First-principles data

zinc blende SnC / AM05 / theoretical band gap 0.86 eV
trigonal LuF3 in No. 164, under uniaxial strain of -3.6% in the [0001] direction, other dimensions fixed / PBE+D3 / theoretical smallest direct gap 6.867 eV
trigonal ordered WS1.75Se0.25 in No. 156, 0.5 GPa / PBE+D3(BJ) / theoretical band gap 0.73 eV
ordered GeS1.5Se0.5, two-dimensional (2D) nanosheet / HSE06@PBE (remark: doubtful) / electron affinity 5.68 eV
alpha-cristobalite-like CO2 in P41212, at 4 GPa / optB86b-vdW / volume 7.4 Å³/atom [observed: CO2 (Pa-3) at ambient pressure: volume = 14.82 Å³/atom (150 K, diffraction)]
Ruddlesden-Popper Sr2ZrO4 in I4/mmm, +0.8% biaxial strain in the (001) plane / RPBE / volume 16.4 Å³/atom
trigonal Hf3VS8 in No. 164, (0001)-plane biaxial strain: -1% / LDA+U / largest spin moment on one atom 1.670 μB
cubic Li2O in No. 225 / rigid-ion Morse (force field) / volume 8.2 Å³/atom [observed: volume = 8.23 Å³/atom (diffraction)]
trigonal PbSi3C3Sn in No. 156, +1.6% (0001) biaxial strain, out-of-plane dimension fixed / r²SCAN+rVV10 / energy relative to the unstrained cell 9.467 meV/atom / mean in-plane stress, positive in tension 6.155 GPa
TaWCo6 in P-6m2, +0.75% biaxial strain in the (11-20) plane / DFT-PBEsol / lattice constant a 5.093 Å / lattice constant c 4.100 Å / density 13.04 g/cm³ / mean distance to the nearest neighbour 2.451 Å / shortest distance from Co to its first shell of neighbours 2.399 Å / longest distance from Co to its first shell of neighbours 2.681 Å
rhombohedral AlInO3 in No. 161, 15 GPa / DFT-PBE / hole mass (harmonic mean over directions) 2.818 m_e
tetragonal Pb in No. 141 / DFT (LDA) / density of states within about 0.2 eV of the Fermi level 0.605 states/eV per atom / mean Fermi velocity 11.89 10⁵ m/s
WMoS2Te2, sheet, +1% biaxial strain in its plane / DFT-PBEsol / ionization potential 5.14 eV
monoclinic SrHfC4 in No. 12 / DFT-PBE / density of states at the Fermi level 0.253 states/eV per atom / shear modulus (Hill average) 47.76 GPa / Young's modulus (Hill average) 124.2 GPa
trigonal InAl2Sb2As in No. 156 / DFT-PBEsol / theoretical smallest direct gap 0.221 eV
monoclinic Nb3AsP2 in No. 8, Cm-ordered, unlike-pair fraction 50% / DFT-PBE / energy relative to the Cm order with 42% unlike pairs -0.654 meV/atom
rhombohedral ScAlO3 in No. 160 / DFT (LDA) / electron effective mass 0.75 m_e
rhombohedral CSi3 in No. 160 / DFT-r2SCAN / density of states within about 0.2 eV of the Fermi level 0.133 states/eV per atom
orthorhombic ordered Ge0.25Si0.75O2 in No. 71, (001)-plane biaxial strain: +0.75% / DFT-PBEsol / volume 8.4 Å³/atom
AuNi3Sn4 in P2/m / RPBE / formation energy -0.20 eV/atom
monoclinic HfS2 in No. 14 / GLLB-SC / theoretical smallest direct gap 2.179 eV
tetragonal AuPZr2O6 in No. 123 / MACE-MPA-0 (machine-learned potential) (remark: without LO-TO splitting) / highest zone-center phonon 709 cm-1
LaScO3 in P3m1, at 16 GPa / DFT-PBEsol (remark: doubtful) / hole mass (harmonic mean over directions) 1.116 m_e
trigonal ordered Cd0.25Mg0.75S in No. 156 / PBE0@PBE / theoretical smallest direct gap 3.874 eV